Simulation summary

We ran DFT (PBEsol) on MgGeAs in Imm2 and found that its net magnetic moment is 0.0 μB/atom.

When Y₂Pd₂H in P4/mmm is calculated with a learned potential, Reuss's bound at 300 K, on a structure that the potential relaxed and DFT didn't, the Reuss bulk modulus at 300 K by a learned potential is 95.9 GPa.

We ran r2SCAN+rVV10 on I in Cmcm and found that its volume is 41 Å³/atom. Experiment gives I (Cmce) a volume of 41.15 Å³/atom (100 K, diffraction).

When Ca₄Bi₂O in I4/mmm is calculated with DD-r2SCANH with spin-orbit coupling, the excess of the least direct gap over the band gap by DD-r2SCANH is 0.32 eV.

We ran r2SCAN meta-GGA on Li₂InSn in F4̄3m and found that its formation energy is -0.2 eV/atom.

When Ti2TcRu in P4/mmm is calculated with r2SCAN meta-GGA, the phonon-limited resistivity at 300 K along the best direction is 11.98 μΩ cm, the ratio of the highest to the lowest resistivity by direction is 1.66, the phonon-limited resistivity at 77 K by Ziman's formula in r2SCAN is 1.58 μΩ cm, the rise of the phonon-limited resistivity with temperature at 300 K in r2SCAN is 0.381 % per K, the Drude lifetime of the electrons at 300 K in r2SCAN is 12.4 fs and the plasma energy in r2SCAN is 5.35 eV.

We ran r2SCAN meta-GGA on LaRhIn₅ in P4/mmm and found that its net magnetic moment is 0.0 μB/atom.

We ran r2SCAN meta-GGA on Tl₂ZrSnS₄ in C2/c and found that its net magnetic moment is 0.0 μB/atom.

When BiO(IO₃) in Pca2₁ is calculated with r2SCAN+rVV10, the density is 7.52 g/cm³, the energy above competing phases is -45 meV/atom and the cohesive energy is 3.43 eV/atom.

When CaGaSi in P6̄m2 (wavelength: 555, thickness: 10) is calculated with PBEsol, for the best-conducting or the mean polarisation (remark: above a zero of ε1 at 0.92 eV that is too damped to count), the energy of the lowest plasmon for the best-conducting or the mean polarisation is 13.58 eV.

When Lu₂ThS in R3̄m is calculated with r2SCAN meta-GGA, the density is 9.92 g/cm³, the cohesive energy is 5.40 eV/atom and the states at Fermi level is 0.825 per eV per atom.

We ran r2SCAN+rVV10 on Ba2Si in Pnma and found that its density is 4.44 g/cm³, its energy above competing phases is -40 meV/atom and its cohesive energy is 3.56 eV/atom.

We ran r2SCAN meta-GGA on Mg₆SbP₂ in Immm and found that its width of the hyperbolic range of photon energy is 0.66 eV, its chroma C* is 9, its lightness L* is 71, its redness a* is -4, its yellowness b* is 8 and its least plasma energy over polarisations is 2.45 eV.

We ran r2SCAN meta-GGA on AgZnVO₄ in I4̄ and found that its density is 4.55 g/cm³, its energy above competing phases is 28 meV/atom and its cohesive energy is 4.70 eV/atom.

When RbBiF4 in P21/m is calculated with rev-vdW-DF2, the volume is 20 Å³/atom.

When Cs₂NaAsI₆ in Fm3̄m is calculated with r2SCAN+rVV10, the formation energy is -1.1 eV/atom.

When Li₂PdPt in R3m is calculated with r2SCAN meta-GGA, the volume is 14 Å³/atom.

When ordered LiMg₀.₅Zn₀.₅ in Fm3̄m is calculated with anisotropic Eliashberg theory in PBEsol, the superconducting temperature by anisotropic Eliashberg theory is 1.0 K.

We ran r2SCAN+rVV10 on Ba₂PbI₆ in Immm and found that its density is 5.15 g/cm³, its energy above competing phases is 69 meV/atom and its cohesive energy is 3.38 eV/atom.

We ran r2SCAN meta-GGA on NdTaO₄ in C2/c (remark: 4f moments left out) and found that its net magnetic moment is 0.0 μB/atom.

We ran r2SCAN+rVV10 on K₂InSb₂ in Pnma and found that its density is 3.86 g/cm³, its energy above competing phases is 26 meV/atom and its cohesive energy is 2.52 eV/atom.

We ran vdW-DF3-opt2 on OsSbP in Pmn2₁ and found that its net magnetic moment is 0.0 μB/atom.

When NbFeP in Pnma is calculated with DFT (PBEsol), the volume is 12 Å³/atom.

We ran r2SCAN meta-GGA on Ba₂Rh₃Ir₂B₄ in Fmmm and found that its net magnetic moment is 0.0 μB/atom.

We ran r2SCAN meta-GGA on ordered Cs₀.₅K₀.₅MgF₃ in P4/mmm and found that its density is 4.06 g/cm³, its energy above competing phases is 29 meV/atom and its cohesive energy is 4.53 eV/atom.

When Li4PdH4 in R-3m is calculated with r2SCAN meta-GGA, the net magnetic moment is 0.0 μB/atom.

We ran r2SCAN meta-GGA on WNiB2 in P21/m and found that its formation energy is -0.3 eV/atom.

When ordered BaMg₁.₅Cd₀.₅ in R3̄m is calculated with isotropic Eliashberg theory in PBEsol, the superconducting temperature by isotropic Eliashberg theory is 3.7 K.

When BiTaO4 in C2/c is calculated with r2SCAN meta-GGA, the volume is 13 Å³/atom. Measurements on BiTaO4 (Pnna) find a volume of 13.72 Å³/atom (diffraction).

We ran r2SCAN meta-GGA on Li₃SbO₄ in C2/m and found that its net magnetic moment is 0.0 μB/atom.

We ran r2SCAN, from the optical spectrum on Zr3Se4 in Cmmm and found that its plasma energy of the free electrons is 4.58 eV.

We ran a learned potential, harmonic, on a structure that the potential relaxed and DFT didn't on Ta₂Sn in Pnma (element: Sn) and found that its lowest optical phonon at Γ (negative if imaginary) by a learned potential is 75 cm⁻¹, its highest phonon at Γ without the LO shift by a learned potential is 206 cm⁻¹, its lowest phonon among the waves that double the cell (negative if imaginary) by a learned potential is 40 cm⁻¹, its most imaginary phonon (negative, or 0 if there is none) by a learned potential is 0 cm⁻¹, its top of the phonon spectrum by a learned potential is 211 cm⁻¹ and its mean phonon frequency by a learned potential is 140 cm⁻¹.